Simulation summary

Formula  Space group  Case  experiment  Theory  Remark  Result
C5H5Cl3Ti  P21/m  at 2 GPa  -  HSE06+D3(BJ)  -  theoretical minimum direct band gap 3.752 eV
In4GaP2Sb3  C2  -  -  DFT (PBEsol)  -  formation enthalpy 0.06 eV/atom
RbKNaP  P6_3mc  -  -  r2SCAN meta-GGA  -  formation enthalpy -0.38 eV/atom
PbHgTe2  C2/m  (010) biaxial strain, ε = -1.6%  -  r2SCAN meta-GGA  -  longest Te–X distance (X = first-shell neighbor) 3.363 Å; εzz (z normal to the (010) plane) 2.555 %
ZnWN2  P6_3mc  pressurized to 10 GPa  -  r2SCAN meta-GGA  -  volumetric change -3.370 %
GeS2  P4_12_12  -  GeS2 (I-42d): volume = 22.88 Å³/atom (diffraction)  MACE-MPA-0 (machine-learned potential)  -  average volume per atom 25.2 Å³/atom
La3VSb5  P63/mcm  -  -  PET-OMat-S (machine-learned potential)  without LO-TO splitting  maximum zone-center phonon frequency (no LO-TO splitting) 181 cm⁻¹
Mn2Co3Pt2Ni  I-4m2  -  -  r2SCAN meta-GGA  -  net magnetization 1.80 Bohr magnetons per atom
SbS2  C2/m  initial structure: C2/m  -  rev-vdW-DF2  -  average volume per atom 23.4 Å³/atom
Zr4Te5S  C2/m  -  -  DFT (PBEsol)  -  formation enthalpy -1.08 eV/atom
La4PdPt3Si4  C2  -  -  r2SCAN meta-GGA  -  electronic density of states near the Fermi level (within about 0.4 eV) 0.605 states/eV per atom
Lu2Bi4O9  C2/m  -  -  MACE-MPA-0 (machine-learned potential)  without LO-TO splitting  maximum zone-center phonon frequency (no LO-TO splitting) 568 cm⁻¹